DFT results

DFT (r2SCAN) predicts that PtRhCuAl3 (space group Pmm2) has a cell volume per atom of 16.2 Å³ per atom.
r2SCANh gives LiSe<sub>2</sub>Y (space group P-3m1, No. 164) a calculated band gap E<sub>g</sub> of 2.42 eV.
DFT-PBEsol gives Ti3VCr2N6 (space group C2/m) (remark: doubtful) an energy of mixing ΔE<sub>mix</sub> (reference states: TiCrN<sub>2</sub> and TiVN<sub>2</sub>, both in space group R-3m) of 18.98 meV/atom, a Poisson's ratio (Voigt–Reuss–Hill average) of 0.264, a polycrystalline longitudinal sound velocity of 9.245 km/s, an aggregate shear-wave velocity V<sub>S</sub> of 5.236 km/s and a θ<sub>D</sub> from the mean sound velocity of 838.9 K.
hybrid DFT (HSE06) gives TiCdGa2 (space group P4/mmm) (remark: without LO-TO splitting) a highest Γ-point phonon frequency of 242 1/cm.
DFT (LDA) predicts that AsCdGaSe (space group R3m, No. 160) (on the lattice of CdGaAsS) has a calculated E<sub>g</sub>^dir of 0.325 eV.
DFT (r2SCAN) predicts that In<sub>3</sub>Pd<sub>2</sub>TiZr<sub>2</sub> (space group Amm2, No. 38) has a calculated band gap E<sub>g</sub> of 0.00 eV.
vdW-DF-C09 gives TiAl7 (space group Fm-3m) a N(E) within ~0.2 eV of E<sub>F</sub> of 0.659 states/eV per atom.
Experimentally, GdRbS2 (R-3m) has a volume of 27.92 Å³/atom (293 K, diffraction). DFT (r2SCAN) predicts that GdRbS2 (space group R-3m) has a cell volume per atom of 28.1 Å³ per atom.
LC-ωPBE+SOC predicts that Ba2Sc2O5 (space group P4/mmm) has a calculated E<sub>g</sub>^dir of 8.108 eV.
optB88-vdW predicts that thortveitite-type scandium pyrogermanate (+3% biaxial strain in the (100) plane, other dimensions held) has a strain energy per atom of 20.33 meV/atom and an average in-plane stress (tensile positive) of 8.089 GPa.
DFT (r2SCAN) predicts that BaSrZn (space group P4/mmm, No. 123) has a formation energy of -0.13 eV atom⁻¹.
DFT (r2SCAN) predicts that NiSn<sub>2</sub> (space group Fm-3m, No. 225) has a cell volume per atom of 20.1 Å³ per atom.
vdW-DF gives HfTiSnPtSe8 (space group P2/m) a formation energy of -0.77 eV atom⁻¹.
SevenNet-0 (machine-learned potential) gives Ga2Te3 (space group P21/m) (remark: without LO-TO splitting) a highest Γ-point phonon frequency of 221 1/cm.
hybrid DFT (HSE06) predicts that AsB<sub>3</sub>PSb (space group Cm, No. 8) has a calculated E<sub>g</sub>^dir of 1.715 eV.
DFT (r2SCAN) predicts that B<sub>2</sub>CRh<sub>2</sub>Y (space group Fmmm, No. 69) has a lattice constant a of 5.329 angstrom, a lattice parameter b of 5.333 angstrom, a lattice parameter c of 10.34 angstrom, a ρ<sub>calc</sub> of 7.423 g cm⁻³, a mean nearest-neighbor separation of 1.917 angstrom and a mean shortest distance from B to any other atom of 1.494 angstrom.
DFT (r2SCAN) predicts that Ag<sub>2</sub>ZnZr<sub>2</sub> (space group I4/mmm, No. 139) has a cell volume per atom of 18.7 Å³ per atom.
Experiment gives unstrained CuSbS2 (Pnma) a volume of 20.69 Å³/atom (diffraction). hybrid DFT (HSE06) gives chalcostibite copper antimony disulfide (-0.8% biaxial strain in the (001) plane) a cell volume per atom of 20.8 Å³ per atom.
PET-OMat-S (machine-learned potential) predicts that ordered Cs<sub>0.5</sub>K<sub>0.5</sub>InO (space group Cm, No. 8) (+1.2% shear strain between [001] and [010]) has a lowest zone-center optical phonon frequency (negative if imaginary) of 48.88 1/cm.
DFT-PBEsol predicts that Ga<sub>2</sub>InP<sub>3</sub> (space group Cmc2<sub>1</sub>, No. 36) (+2.4% biaxial strain in the (100) plane, other dimensions held) (remark: without LO-TO splitting) has a highest Γ-point phonon frequency of 352 1/cm.
DFT-PBEsol gives CuGa<sub>4</sub>Pd (space group P4/mmm, No. 123) a calculated band gap E<sub>g</sub> of 0.00 eV.
DFT-PBEsol gives AgHgNaSeSiTe<sub>3</sub> (space group P1, No. 1) (remark: doubtful) a harmonic mean of the directional hole effective masses of 0.722 m_0.
rVV10 predicts that SnC2N2Se2 (space group P-1) (remark: doubtful) has a harmonic mean of the directional hole effective masses of 1.060 m_0.
rSCAN gives NaHSe (sodium hydrogen selenide) (space group P2<sub>1</sub>/m, No. 11) a calculated band gap E<sub>g</sub> of 3.08 eV.
r2SCAN+rVV10 gives BeS<sub>4</sub>TeZn<sub>4</sub> (space group R3m, No. 160) (-1.2% uniaxial strain along [11-20]) a calculated band gap E<sub>g</sub> of 0.55 eV.
DFT-PBEsol predicts that Au<sub>3</sub>PbSr<sub>2</sub> (space group R-3m, No. 166) has an elastic tensor component C<sub>33</sub> of 99.33 GPa, an elastic tensor component C<sub>44</sub> of 23.41 GPa, a Poisson's ratio (Voigt–Reuss–Hill average) of 0.343, a polycrystalline longitudinal sound velocity of 2.967 km/s, an aggregate shear-wave velocity V<sub>S</sub> of 1.451 km/s and a θ<sub>D</sub> from the mean sound velocity of 167.9 K.
RPA@r2SCAN predicts that HfNi<sub>3</sub>TiW (space group R3m, No. 160) has an energy of mixing ΔE<sub>mix</sub> (reference states: HfTiNi<sub>4</sub> and HfTiW<sub>4</sub>, both in space group F-43m) of 122.3 meV/atom.
DFT (r2SCAN) gives V2Ta3 (space group R-3m) (on the lattice of V2Mo3) a ρ<sub>ab</sub> (phonon-limited, 300 K) of 24.80 μΩ cm, a phonon resistivity ρ<sub>ph</sub> parallel to c at T = 300 K of 21.34 μΩ cm, an electron-phonon coupling parameter of 0.882 and an electronic MFP λ<sub>e</sub> (T = 300 K) of 2.835 nm.
DFT (r2SCAN) predicts that Ba<sub>2</sub>MnO<sub>2</sub>P<sub>2</sub>Zn<sub>2</sub> (space group I4/mmm, No. 139) has a N(E) within ~0.2 eV of E<sub>F</sub> of 0.061 states/eV per atom, a spin polarization P close to the Fermi level of 35.56 % and a highest spin magnetic moment among all atomic sites of 4.132 Bohr magnetons.
hybrid DFT (HSE06) predicts that Ca<sub>8</sub>N<sub>4</sub>Se (space group F-43m, No. 216) has a formation energy of -0.90 eV atom⁻¹.
MACE-MPA-0 (machine-learned potential) gives CdSnGeZnO4 (space group Pm) a formation energy of -1.29 eV atom⁻¹.
Stillinger-Weber (force field) gives Cd<sub>3</sub>Hg<sub>3</sub>S<sub>4</sub>Se<sub>2</sub> (space group Cm, No. 8) a θ<sub>D</sub> from the mean sound velocity of 237.5 K.